Simulation summary

PbGeI4 in C2/m | LDA | calculated minimum direct band gap 1.946 eV
ThNAt in P4/nmm, 2D sheet, 2 layers | r²SCAN+D3(BJ) | calculated minimum direct band gap 3.005 eV
CoTeI in C2/m | HSE | calculated minimum direct band gap 1.306 eV
SnGeO3 in R-3, sheet, 2 layers | HSE | calculated minimum direct band gap 4.026 eV
LaAl3O6 in C2/c | LDA | calculated minimum direct band gap 3.994 eV
InAlTe3 in P21/c, (100) surface plane, 12.4 Å film | mBEEF | calculated minimum direct band gap 1.306 eV
MgZnSe2 in Pmc21, (010) surface, 14.2 Å film | HSE | calculated minimum direct band gap 3.066 eV
CuBiSF2 in Cmcm, (110) surface, 11.0 Å film | GGA-PBEsol | calculated minimum direct band gap 2.066 eV
Mg2C3 in C2/m, (010) surface plane, 11.6 Å film | N12 | calculated minimum direct band gap 1.868 eV
Na2MgSnSe4 in I-4, (100) surface, 10.3 Å film | LDA | calculated minimum direct band gap 1.656 eV
InAlPSb in Cc, (010) surface plane, 8.5 Å film | HISS+SOC | calculated minimum direct band gap 2.125 eV
HgB2C8N8 in P-3m1, 2D sheet, 2 layers | HSE06+D3 | calculated minimum direct band gap 6.162 eV
KInTe2 in I4/mcm, (100) surface plane, 8.6 Å film | HSE | calculated minimum direct band gap 2.406 eV
CdSiP2 chalcopyrite, (110) surface plane, 18.0 Å film | GGA-PBEsol | calculated minimum direct band gap 1.173 eV; vs experiment: bulk CdSiP2 (chalcopyrite, I-42d): smallest direct gap 2.65 eV (293 K, thermoreflectance)
ScNbN2 in P63/mmc | HSE | calculated minimum direct band gap 0.466 eV
Hf3ZrSe6Te2 in Cm, 2D sheet, 2 layers | HISS+SOC | calculated minimum direct band gap 0.613 eV
Na2HOBr in P21/m, (010) surface, 3.7 Å film | LDA | calculated minimum direct band gap 3.522 eV
InSbO3 in R-3, 2D sheet, 2 layers | HSE06+D3(BJ) | calculated minimum direct band gap 4.332 eV
Pb5S3SeTe in Imm2, (100) surface, 4.3 Å film | HSE | calculated minimum direct band gap 1.614 eV
YAgS2 in P2/m, (100) surface plane, 19.4 Å film | HISS | calculated minimum direct band gap 3.500 eV
RbSnCl3 in Amm2, (010) surface plane, 19.0 Å film | HSE (remark: doubtful: the cells may differ in a second way, such as a distortion that only some of them made, so their differences needn't come from the stated change) | calculated minimum direct band gap 2.532 eV
IrPTe in P213, (001) surface plane, 6.0 Å film | GGA-PBEsol | calculated minimum direct band gap 0.376 eV
Rb2PdH2 in I4/mmm, (001) surface plane, 19.0 Å film | HSE | calculated minimum direct band gap 2.002 eV
AgSbS2 in P2/c, (001) surface, 16.2 Å film | mTASK | calculated minimum direct band gap 1.579 eV; vs experiment: bulk AgSbS2 (miargyrite, monoclinic, Cc): band gap 1.72 eV (powder, diffuse reflectance spectroscopy)
In5Ga3Te2Se6 in Cm, 2D sheet, 2 layers | HSE06+D3 | calculated minimum direct band gap 1.883 eV
Ga4TeS3 in Cm | HSE06+D3 | calculated minimum direct band gap 2.116 eV
Ca2SnO4 in Pbam, (100) surface plane, 8.6 Å film | HSE | calculated minimum direct band gap 3.028 eV; vs experiment: bulk Ca2SnO4 (Pbam): band gap 5.05 eV
CsC in Pnma, (010) surface plane, 9.8 Å film | vdW-DF2 (remark: doubtful: the cells may differ in a second way, such as a distortion that only some of them made, so their differences needn't come from the stated change) | calculated minimum direct band gap 1.747 eV
AgBi2O3F in P21/m, (010) surface plane, 7.1 Å film | HSEsol+SOC | calculated minimum direct band gap 3.416 eV
AgHg2AlS4 in I-42m, (100) surface plane, 5.8 Å film | HISS | calculated minimum direct band gap 3.661 eV
Cu2InAlSe4 in I-42m, (100) surface plane, 8.5 Å film | r²SCAN | calculated minimum direct band gap 0.750 eV
CaAuAs in P63mc, (11-20) surface plane, 4.4 Å film | TM | calculated minimum direct band gap 0.809 eV